{"formula": "As6Cd2Ni3Si3", "sg": "I-43m, No. 217", "xc": "PBE", "lattice parameter a [Å]": 10.18}
{"formula": "Ag2Al9Cu", "sg": "P4/mmm, No. 123", "xc": "r2SCAN", "lattice parameter a [Å]": 3.985, "lattice constant c [Å]": 11.97, "theoretical density [g/cm^3]": 4.561, "average nearest-neighbor distance ⟨d_NN⟩ [Å]": 2.784, "min. Ag–1NN distance [Å]": 2.818, "first-shell Ag bond distance (max.) [Å]": 2.859}
{"formula": "ordered W0.5Mo0.5Co3", "sg": "P-6m2, No. 187", "case": "+1.5% uniaxial strain along [11-20]", "xc": "PBE", "lattice parameter a [Å]": 5.104, "lattice constant c [Å]": 4.074, "theoretical density [g/cm^3]": 11.33, "average nearest-neighbor distance ⟨d_NN⟩ [Å]": 2.497, "min. Co–1NN distance [Å]": 2.476, "first-shell Co bond distance (max.) [Å]": 2.674}
{"formula": "Hf2ZrTiS8", "sg": "Pmm2", "case": "at 4.5 GPa", "xc": "PBEsol", "lattice parameter a [Å]": 4.177, "b [Å]": 8.646, "lattice constant c [Å]": 6.144, "theoretical density [g/cm^3]": 5.631, "average nearest-neighbor distance ⟨d_NN⟩ [Å]": 2.465, "mean first-shell distance ⟨R⟩ for the S site [Å]": 2.745}
{"formula": "PbGeO2", "sg": "Cm", "case": "at 4 GPa", "xc": "rev-vdW-DF2", "lattice parameter a [Å]": 4.846, "b [Å]": 4.747, "lattice constant c [Å]": 10.97, "theoretical density [g/cm^3]": 8.214, "average nearest-neighbor distance ⟨d_NN⟩ [Å]": 2.008, "min. Ge–1NN distance [Å]": 1.912}
{"formula": "ordered Hf0.5Zr0.5TiNbN3", "sg": "P3m1, No. 156", "case": "-2.4% biaxial strain in the (0001) plane", "xc": "PBEsol", "lattice parameter a [Å]": 3.015, "lattice constant c [Å]": 31.04, "theoretical density [g/cm^3]": 8.632, "average nearest-neighbor distance ⟨d_NN⟩ [Å]": 2.148, "min. Ti–1NN distance [Å]": 2.089, "first-shell Ti bond distance (max.) [Å]": 2.138}
{"formula": "mullite-type Al4Bi2O9", "case": "-1% biaxial strain in the (001) plane", "xc": "PBEsol", "lattice parameter a [Å]": 7.614, "b [Å]": 8.068, "lattice constant c [Å]": 5.741, "theoretical density [g/cm^3]": 6.308, "average nearest-neighbor distance ⟨d_NN⟩ [Å]": 1.855, "min. O–1NN distance [Å]": 1.742, "expt.": "Al4Bi2O9 (Pbam): a = 7.725, b = 8.116, c = 5.698 Å (300 K, diffraction, on the paper's own axes); unstrained Al4Bi2O9 (Pbam): density = 6.12 g/cm³"}
{"formula": "PdTe2", "sg": "P-3m1", "case": "-1% uniaxial strain along [1-100]", "xc": "PBEsol", "lattice parameter a [Å]": 4.009, "lattice constant c [Å]": 5.107, "theoretical density [g/cm^3]": 8.391, "average nearest-neighbor distance ⟨d_NN⟩ [Å]": 2.694, "min. Pd–1NN distance [Å]": 2.694, "first-shell Pd bond distance (max.) [Å]": 2.695, "expt.": "unstrained PdTe2 (Cd(OH)2 type, P-3m1): a = 4.037, c = 5.126 Å (293 K, X-ray powder diffraction); unstrained PdTe2 (CdI2 type, P-3m1): density = 8.29 g/cm³ (polycrystal)"}
{"formula": "CoIrNi2Si4", "sg": "Pm, No. 6", "case": "+2.4% biaxial strain in the (001) plane", "xc": "PBEsol", "lattice parameter a [Å]": 5.373, "b [Å]": 3.322, "lattice constant c [Å]": 5.677, "theoretical density [g/cm^3]": 7.881, "average nearest-neighbor distance ⟨d_NN⟩ [Å]": 2.306, "min. Co–1NN distance [Å]": 2.307}
{"formula": "ordered ZnSe0.875Te0.125", "sg": "R3m, No. 160", "case": "+0.75% uniaxial strain along [0001]", "xc": "PBEsol", "lattice parameter a [Å]": 4.019, "lattice constant c [Å]": 79.47, "theoretical density [g/cm^3]": 5.392, "average nearest-neighbor distance ⟨d_NN⟩ [Å]": 2.456, "min. Se–1NN distance [Å]": 2.433, "first-shell Se bond distance (max.) [Å]": 2.458}
{"formula": "AsInPd5", "sg": "P4/mmm, No. 123", "case": "-3% biaxial strain in the (001) plane", "xc": "PBEsol", "lattice parameter a [Å]": 3.870, "lattice constant c [Å]": 7.202, "theoretical density [g/cm^3]": 11.11, "average nearest-neighbor distance ⟨d_NN⟩ [Å]": 2.544, "min. Pd–1NN distance [Å]": 2.467, "first-shell Pd bond distance (max.) [Å]": 2.834, "expt.": "unstrained AsInPd5 (tetragonal, P4/mmm): a = 3.966, c = 6.931 Å"}
{"formula": "potassium manganese trifluoride", "sg": "Imma, No. 74", "xc": "PBE+U", "lattice parameter a [Å]": 6.004, "b [Å]": 8.474, "lattice constant c [Å]": 6.032}
{"formula": "PdSSe", "sg": "Pca2_1, No. 29", "case": "+3% uniaxial strain along [010]", "xc": "rev-vdW-DF2", "lattice parameter a [Å]": 5.648, "lattice constant c [Å]": 5.754, "theoretical density [g/cm^3]": 5.843, "average nearest-neighbor distance ⟨d_NN⟩ [Å]": 2.301, "min. Pd–1NN distance [Å]": 2.351, "first-shell Pd bond distance (max.) [Å]": 2.471}
{"formula": "NbTa2W3", "sg": "Cmmm, No. 65", "case": "+2% biaxial strain in the (001) plane", "xc": "r2SCAN", "lattice parameter a [Å]": 3.290, "b [Å]": 4.690, "lattice constant c [Å]": 13.33, "theoretical density [g/cm^3]": 16.25, "average nearest-neighbor distance ⟨d_NN⟩ [Å]": 2.762, "min. Ta–1NN distance [Å]": 2.760}
{"formula": "CrF12K4Pt", "sg": "R-3m, No. 166", "case": "+1% biaxial strain in the (0001) plane", "xc": "PBE", "lattice parameter a [Å]": 6.047, "lattice constant c [Å]": 29.10, "theoretical density [g/cm^3]": 3.413, "average nearest-neighbor distance ⟨d_NN⟩ [Å]": 2.143, "min. F–1NN distance [Å]": 1.844, "first-shell F bond distance (max.) [Å]": 1.963}
{"formula": "GeSi3", "sg": "Cm", "xc": "PBEsol", "lattice parameter a [Å]": 20.18, "b [Å]": 3.893, "lattice constant c [Å]": 6.729, "theoretical density [g/cm^3]": 3.136, "average nearest-neighbor distance ⟨d_NN⟩ [Å]": 2.363, "lattice angle β of the conventional cell [deg]": 109.4}